{"formula": "orthorhombic Cs2Ni3S4(110) surface", "sg": "No. 69", "case": "d_slab = 7.6 Å", "xc": "HISS", "largest atomic spin magnetic moment [Bohr magnetons]": 0.816}
{"formula": "Cr2Fe5", "sg": "I4/mmm", "case": "(001) surface, 9.6 Å film", "xc": "DFT-r2SCAN", "remark": "doubtful", "largest atomic spin magnetic moment [Bohr magnetons]": 3.186}
{"formula": "orthorhombic CrSbS3(001) surface", "sg": "No. 62", "case": "d_slab = 18.8 Å", "xc": "DFT-r2SCAN", "largest atomic spin magnetic moment [Bohr magnetons]": 2.937}
{"formula": "montebrasite (LiHAlPO5)", "case": "neutral aluminum vacancy (site 1 of 2), calculated in a cell of 36 atoms", "xc": "HSE12s", "remark": "doubtful: differences from other cells or methods may come from unequal k-meshes, smearings or other settings", "largest atomic spin magnetic moment [Bohr magnetons]": 0.423}
{"formula": "monoclinic Ba2V3O9", "sg": "No. 4", "xc": "r2SCAN+D3(BJ)-ATM", "largest atomic spin magnetic moment [Bohr magnetons]": 0.768}
{"formula": "BaV2F6", "sg": "P-31m", "case": "(11-20) surface, 8.3 Å film", "xc": "DFT-r2SCAN", "remark": "not the ground state", "largest atomic spin magnetic moment [Bohr magnetons]": 2.425}
{"formula": "Ba2SrCl6", "sg": "P-62m", "case": "S substituting for Cl (12-fold site), 1 in 36", "xc": "DD-RSH-CAM", "remark": "doubtful: differences from other cells or methods may come from unequal k-meshes, smearings or other settings", "largest atomic spin magnetic moment [Bohr magnetons]": 0.519}
{"formula": "tetragonal SmRu2P2", "sg": "No. 139", "xc": "HISS", "largest atomic spin magnetic moment [Bohr magnetons]": 5.804}
{"formula": "hexagonal MnBr2", "sg": "No. 186", "case": "atomically thin sheet, number of layers: 2", "xc": "rev-vdW-DF2", "largest atomic spin magnetic moment [Bohr magnetons]": 4.405, "magneto-crystalline anisotropy energy per atom (positive values indicate an easy axis) [meV per atom]": 0.016, "magnetocrystalline anisotropy energy per unit film area (positive for an easy axis) [mJ/m²]": 0.122, "orbital magnetic moment of the most magnetic element [Bohr magnetons]": 0.011}
{"formula": "Gadox (Gd2O2S)", "case": "(11-20) slab, d_slab = 7.6 Å", "xc": "HSE03", "largest atomic spin magnetic moment [Bohr magnetons]": 6.912}
{"formula": "vacancy-ordered double perovskite K2OsBr6", "xc": "DFT-HSE06", "largest atomic spin magnetic moment [Bohr magnetons]": 1.544}
{"formula": "orthorhombic Rb2PdSSe", "sg": "No. 44", "case": "neutral palladium vacancy, calculated in a cell of 35 atoms", "xc": "HISS", "largest atomic spin magnetic moment [Bohr magnetons]": 0.339}
{"formula": "β-RbCrCl3(110) surface", "case": "d_slab = 12.0 Å", "xc": "DFT-r2SCAN", "remark": "not the ground state", "largest atomic spin magnetic moment [Bohr magnetons]": 3.580}
{"formula": "orthorhombic TlFeBr4(001) surface", "sg": "No. 52", "case": "d_slab = 10.1 Å", "xc": "DFT-r2SCAN", "remark": "not the ground state", "largest atomic spin magnetic moment [Bohr magnetons]": 3.856}
{"formula": "rhombohedral Ba3NiO4", "sg": "No. 167", "case": "titanium dopant on a nickel site, site fraction 1/4", "xc": "BLYP", "remark": "doubtful: the run may have ended in a false, metastable or unconverged electronic or spin state", "largest atomic spin magnetic moment [Bohr magnetons]": 1.179}
{"formula": "orthorhombic CaZrF6", "sg": "No. 67", "case": "neutral calcium antisite on the zirconium site, calculated in a cell of 32 atoms", "xc": "WC", "remark": "doubtful: the cell's symmetry or starting geometry may have kept it from a lower structure", "largest atomic spin magnetic moment [Bohr magnetons]": 0.257}
{"formula": "triclinic CuSeO4", "sg": "No. 2", "xc": "DFT-r2SCAN", "largest atomic spin magnetic moment [Bohr magnetons]": 0.705, "expt.": "CuSeO4 (Pnma): ordered moment = 0.9 μB (for Cu, give or take 0.1, at 7.2 K, by neutron diffraction, on a powder)"}
{"formula": "VTeI", "sg": "P21/m", "case": "sheet, 1 layer", "xc": "DFT (LDA)", "largest atomic spin magnetic moment [Bohr magnetons]": 1.872}
{"formula": "orthorhombic Li2MgBr4", "sg": "No. 65", "case": "bismuth dopant on a magnesium site, site fraction 1/8", "xc": "PBEsol+D3(BJ)", "remark": "doubtful: differences from other cells or methods may come from unequal k-meshes, smearings or other settings", "largest atomic spin magnetic moment [Bohr magnetons]": 0.626}
{"formula": "triclinic H2CuSeO5", "sg": "No. 2", "xc": "vdW-DF-cx+U", "largest atomic spin magnetic moment [Bohr magnetons]": 0.746}
{"formula": "V2Pt2SSe7", "sg": "Pm", "xc": "HISS", "largest atomic spin magnetic moment [Bohr magnetons]": 1.379}
{"formula": "monoclinic Sr2ScTaO6", "sg": "No. 12", "case": "rhenium dopant on a tantalum site, site fraction 1/4", "xc": "DFT-HSE06", "remark": "doubtful: two programs disagree under PBEsol", "largest atomic spin magnetic moment [Bohr magnetons]": 1.075}
{"formula": "rhombohedral La2FeSnO6", "sg": "No. 148", "xc": "DFT-r2SCAN", "remark": "not the ground state", "largest atomic spin magnetic moment [Bohr magnetons]": 3.550}
{"formula": "Ni2PtF8", "sg": "C2/m", "xc": "DFT-r2SCAN", "remark": "not the ground state", "largest atomic spin magnetic moment [Bohr magnetons]": 1.742}
{"formula": "CaPuO4", "sg": "R-3m", "xc": "DFT-r2SCAN", "largest atomic spin magnetic moment [Bohr magnetons]": 2.640}
{"formula": "trigonal Eu2O2S", "sg": "No. 164", "xc": "PBEsol+U", "largest atomic spin magnetic moment [Bohr magnetons]": 5.934}
{"formula": "trigonal CsMnBiCl6", "sg": "No. 149", "xc": "DFT-PBEsol", "largest atomic spin magnetic moment [Bohr magnetons]": 4.437}
{"formula": "monoclinic MnAsS4", "sg": "No. 12", "xc": "DFT-HSE06", "largest atomic spin magnetic moment [Bohr magnetons]": 3.202}
{"formula": "CsMnAs", "sg": "P4/nmm", "xc": "DFT-HSE06", "largest atomic spin magnetic moment [Bohr magnetons]": 4.126}
{"formula": "Ca2SnO4", "sg": "Pbam", "case": "C substituting for O (5-fold site), 1 in 32", "xc": "DFT-r2SCAN", "remark": "doubtful", "largest atomic spin magnetic moment [Bohr magnetons]": 1.217}
{"formula": "cubic Fr2PdBr6", "sg": "No. 225", "case": "cobalt dopant on a palladium site, site fraction 1/4", "xc": "HLE16", "remark": "doubtful", "largest atomic spin magnetic moment [Bohr magnetons]": 1.374}
{"formula": "CsUAgSe3", "sg": "Cmcm", "case": "(110) surface, 8.1 Å film", "xc": "DFT-r2SCAN", "largest atomic spin magnetic moment [Bohr magnetons]": 1.958}